DFT results

ordered In0.6Ga0.4As (space group Imm2) was studied in PBE0, where its theoretical lowest direct bandgap equals 1.196 eV.
Within LDA, B2 FeAl(1 1 0) surface (8.3 Å thin film) is found to have a magnetization M of 0.60 μB/atom.
In2GaTe2Se(11-20) surface (space group P3m1) (6.3 Å thin film) was studied in revPBE (remark: doubtful: it includes the strain energy of another functional's geometry), where its surface formation energy equals 0.15 J m-2.
VNbO4(1 0 0) surface (space group Imm2) (4.0 Å thin film) was studied in optB88-vdW, where its magnetization M equals 0.33 μB/atom.
Within MACE-MPA-0 (machine-learned potential), a neutral interstitial nitrogen atom in ordered W0.5Mo0.5Ru3 (space group P-6m2) (24-atom simulation cell, with respect to the elemental phases) is found to have a formation enthalpy of 0.77 eV.
HfSn2SSe5 (space group Cm) was studied in PBE+D3(BJ), where its a-axis lattice constant equals 13.90 Å, its b equals 3.766 Å, its c lattice constant equals 8.786 Å, its ρ_calc equals 6.258 g/cm3, its average nearest-neighbor distance equals 2.657 Å and its angle β between the conventional lattice vectors a and c equals 103.5 degrees.
Within PBEsol, substitutional phosphorus on the oxygen site in cubic antiperovskite Na3OCl (25% P-doped) is found to have a theoretical maximum bandgap in the neighbourhood of the Fermi energy of 1.066 eV and a theoretical highest occupied to lowest unoccupied eigenvalue gap of 0.000 eV.
Within optB86b-vdW, TiAg(1 0 0) surface (space group P4/nmm) (8.5 Å thin film) is found to have a mean density of states in a window of roughly ±0.2 eV centred on EF of 0.835 states/eV per atom.
Within SevenNet-0 (machine-learned potential), NaAgRe2O8 (space group I-4) is found to have an incompressibility of 28 GPa.
Within PBE, YSc2N3(10-10) surface (space group P-3m1) (5.6 Å thin film) is found to have a WF of 3.72 eV.
Within HSE06@PBE, SrCaOsH6(1 1 0) surface (space group F-43m) (7.8 Å thin film) is found to have an EA of 1.94 eV.
VNbO5 (space group C2/m) was studied in r2SCAN, where its me* equals 0.68 m_e.
A neutral nitrogen self-interstitial in zinc-blende GaN (32-atom cell, N-rich growth conditions) was studied in WC (remark: doubtful: it includes the strain energy of another functional's geometry), where its formation enthalpy equals 5.05 eV.
Ni3PtGe2Si2 (space group Pm) was studied in optB88-vdW, where its theoretical band-gap energy equals 0.00 eV.
Within WC, L10 NiZn (space group P4/mmm) is found to have a mean density of states in a window of roughly ±0.2 eV centred on EF of 0.313 states/eV per atom.
Cd2In3GaO8 (space group R-3m) was studied in PBE, where its formation energy equals -1.47 eV/atom.
PtCuSn2(10-10) surface (space group P-3m1) (7.1 Å thin film) was studied in PBE, where its WF equals 4.25 eV.
WSO6 (space group R-3) was studied in PET-MAD-S 1.6 (machine-learned potential), where its shear modulus (VRH average) equals 138.4 GPa, its Hill Young's modulus EH equals 305.1 GPa, its maximum zone-centre vibrational frequency of the computational cell equals 979.3 cm⁻¹, its Poisson's ratio (Hill) equals 0.102, its longitudinal wave velocity of the polycrystalline aggregate equals 6.917 km/s and its transverse sound velocity vt of the polycrystalline aggregate equals 4.606 km/s.
A (001) film of MgO (about 8 Å thick, with Zn for the outermost Mg) was studied in PBEsol, where its EA equals 3.68 eV.
Within r2SCAN, substitutional lithium on the copper site in theta-Al2Cu (substituted fraction x = 1/8) is found to have an a-axis lattice constant of 6.008 Å, a c lattice constant of 4.805 Å, an average of the 10 shortest interatomic distances from the doping site of 2.545 Å and a relative variation of the volume per atom of 0.498 %.
Within PBE+D3, substitutional mercury on the gold site (4-fold site) in beta-AuSe (space group C2/m) (substituted fraction x = 1/16) is found to have a mean density of states in a window of roughly ±0.4 eV centred on EF of 0.235 states/eV per atom.
The (010) surface of PtNiGe2 (space group P21/m) (7.3 Å film) was studied in LDA, where its mean density of states in a window of roughly ±0.2 eV centred on EF equals 0.518 states/eV per atom.
Within r2SCAN, a sheet of Sn2PtSSe5 is found to have a theoretical maximum bandgap in the neighbourhood of the Fermi energy of 1.250 eV and a theoretical highest occupied to lowest unoccupied eigenvalue gap of 1.250 eV.
CrOCl (space group Pmmn) was studied in r2SCAN (remark: doubtful), where its me* equals 1.50 m_e.
A neutral vacancy on the indium sublattice in InN (36-atom cell, In-rich growth conditions) was studied in LDA (remark: doubtful: it includes the strain energy of another functional's geometry), where its formation enthalpy equals 6.78 eV.
A two-dimensional structure of SnSSe (space group P6_3mc) (4-layer slab) was studied in rev-vdW-DF2, where its theoretical band-gap energy equals 0.48 eV. As measured, SnSSe (alloy, P-3m1) has a band gap of 1.59 eV (nanostructure, diffuse reflectance).
HfSiC2 (space group R3m) was studied in revTPSS, where its theoretical maximum bandgap in the neighbourhood of the Fermi energy equals 1.253 eV and its theoretical highest occupied to lowest unoccupied eigenvalue gap equals 1.253 eV.
A neutral sulfur self-interstitial in ordered AlSe0.5S0.5 (space group P-6m2) (supercell of 72 atoms) was studied in r²SCAN+D3(BJ), where its theoretical maximum bandgap in the neighbourhood of the Fermi energy equals 1.569 eV and its theoretical highest occupied to lowest unoccupied eigenvalue gap equals 1.569 eV.
RuRh(11-20) surface (space group R-3m) (8.1 Å thin film) was studied in PBE, where its WF equals 4.37 eV.
Within PBEsol, B20 NiSi(0 0 1) surface (4.5 Å thin film) is found to have a WF of 4.80 eV. When NiSi (Pnma) is measured, the work function is 4.82 eV.
open-framework Si (Si24) (space group Cmcm) was studied in PBE, where its a-axis lattice constant equals 3.857 Å, its b equals 10.76 Å, its c lattice constant equals 12.76 Å, its ρ_calc equals 2.113 g/cm3, its average nearest-neighbor distance equals 2.356 Å and its minimum interatomic distance excluding H atoms equals 2.351 Å. Experimentally, it has a = 3.815, b = 10.684, c = 12.628 Å (single crystal, 100 K, single-crystal X-ray diffraction, on the paper's own axes) and a density of 2.163 g/cm³ (Si24).
In3PAsSb (space group Cm) was studied in PBEsol (remark: doubtful), where its shear modulus (VRH average) equals 25.59 GPa, its Hill Young's modulus EH equals 66.24 GPa, its Poisson's ratio (Hill) equals 0.294, its calculated Vickers hardness (empirical relation) equals 3.864 GPa, its longitudinal wave velocity of the polycrystalline aggregate equals 4.025 km/s and its transverse sound velocity vt of the polycrystalline aggregate equals 2.173 km/s.